DFT results

Hf2PdSb3 (P-4m2, no. 115), Pt replacing Pd, 1 in every 4 substituted by DFT-HSE06 (remark: doubtful: it includes the strain energy of another functional's geometry) → substitution energy -0.13 eV
vanadium sesquioxide (C2/m, no. 12) by DFT-HSE06 (remark: doubtful: it includes the strain energy of another functional's geometry) → energy of formation -2.30 eV per atom [lab value: V2O3 (R-3c): formation enthalpy = -1210 kJ/mol (298 K)]
MgLaAu2Zn2(11-20) surface (P-3m1, no. 164), film 6.7 angstroms in thickness by AM05 → calculated band gap 0.00 eV
Zr3Ti3GeSi2 (P-62m), (10-10) surface, 18.2 Å film by PET-OMAD-S (machine-learned potential) → surface energy 2.22 J/m²
L12 MnPt3 (Pm-3m) by DFT-r2SCAN → lattice constant a 3.909 Å [lab value: a = 3.89 Å]
ordered Ga0.5Al1.5NAs (P3m1, no. 156), Si replacing As (next to 4 Al), 1 in every 8 substituted by DFT-PBEsol → density of states within about 0.4 eV of the Fermi level 0.166 states/eV per atom
Ag2SiSeTe2 (Cmc2_1, no. 36) by DFT-r2SCAN → energy of formation -0.15 eV per atom
V4Pt(10-11) surface (R-3m, no. 166), film 10.5 angstroms in thickness by TASK → density of states within about 0.2 eV of the Fermi level 0.936 states/eV per atom
W3Mo2GeSi9 (Fmm2), neutral W vacancy (next to 10 Si), 45-atom cell by BEEF-vdW → density of states within about 0.4 eV of the Fermi level 0.143 states/eV per atom
SrScCuSeTe2 (Cmcm, no. 63), neutral Sc-on-Sr antisite, supercell of 36 atoms by DFT-PBEsol → mean outward shift of the defect site's first shell of neighbours -0.119 Å, largest shift of a host atom 0.163 Å
Na2LaO6I (R-3, no. 148) by DD-RSH-CAM → calculated widest gap near the Fermi level 6.543 eV, calculated gap between filled and empty levels 6.543 eV
AuGaSe2 (P42/m), (101) surface, 8.8 Å film by EV93 → ionization potential 5.56 eV
Mg2RhAu(110) surface (P4/mmm, no. 123), film 9.1 angstroms in thickness by DFT-PBEsol → density of states within about 0.2 eV of the Fermi level 0.407 states/eV per atom
LaAl2C2 (P-3m1, no. 164), neutral C vacancy defect, supercell of 30 atoms by DFT-r2SCAN → density of states within about 0.4 eV of the Fermi level 0.252 states/eV per atom
NbMoS2Se2 (Cm, no. 8), atomically thin sheet, number of layers: 2 by r2SCAN+D3(BJ)-ATM → cleavage energy 0.39 J/m²
MgZr3N4 (I4/mmm, no. 139) by DFT-PBEsol → volume 11.5 Å³ per atom
Pb2HgO2Cl2(010) surface (C2/m, no. 12), film 5.8 angstroms in thickness by DFT-HSE06 → calculated band gap 3.48 eV
Rb2K2Mg4Bi3Sb (I4mm, no. 107) by r2SCAN+rVV10 (remark: doubtful) → hole mass (harmonic mean over directions) 0.470 m_e
ordered KInAs0.25P0.75 (P1, no. 1) by r2SCAN+D3(BJ) → volume 29.0 Å³ per atom
Ba2MgAg7 (P-4m2, no. 115), neutral Mg-on-Ag antisite (site 5 of 5), supercell size: 30 atoms, reference: pure elements by DFT-HSE06 (remark: doubtful: it includes the strain energy of another functional's geometry) → defect formation energy 0.33 eV
Zr4C2NO (R-3m, no. 166), neutral N vacancy defect, supercell size: 32 atoms, reference: pure elements by DFT-HSE06 (remark: doubtful: it includes the strain energy of another functional's geometry) → defect formation energy 2.91 eV
Ca3N2 (C2/m), (100) surface, 4.9 Å film by r2SCAN+rVV10 → electron affinity 2.37 eV
BeZnS2 (I-42d, no. 122), neutral S vacancy defect, supercell of 32 atoms by DFT-PBEsol → calculated widest gap near the Fermi level 2.114 eV, calculated gap between filled and empty levels 2.114 eV
Mn3FeBC3 (Pm, no. 6) by DFT-PBEsol → calculated band gap 0.00 eV